1. diamond cubic Si (Fd-3m), at 8 GPa: DFT-PBEsol (remark: without LO-TO splitting) ω_max(Γ) 548 cm^-1; vs measured: Si (diamond cubic, Fd-3m) at ambient pressure: highest zone-centre phonon = 520 cm⁻¹ (single crystal, micro-Raman)
2. LiBaAs (P-6m2, No. 187), pressurized to 1 GPa: DFT-r2SCAN V/N 26.5 Å³ per atom
3. HfMoCN (P3m1): DFT-PBEsol incompressibility 298 GPa
4. MgMoN2 (P63/mmc, No. 194), ε_biax = -2% in the (0001) plane: DFT-PBE strain energy 16.61 meV atom⁻¹, mean in-plane stress (negative in compression) -14.05 GPa
5. gamma′-TaCo3: AM05 electronic DOS in a window of about ±0.2 eV centered on the Fermi energy 1.075 states/eV per atom, Fermi-surface average of vF 2.421 10⁵ m/s
6. Ca2PI (R-3m, No. 166): PET-OMAD-S (machine-learned potential) V/N 28.5 Å³ per atom; vs measured: volume = 29.75 Å³/atom (diffraction)
7. zincblende beryllium monosulfide (F-43m, No. 216): DFT-PBEsol (remark: without LO-TO splitting) ω_max(Γ) 579 cm^-1
8. rocksalt lanthanum monoselenide (Fm-3m, No. 225): r2SCAN+rVV10 V/N 28.1 Å³ per atom; vs measured: volume = 27.65 Å³/atom (diffraction)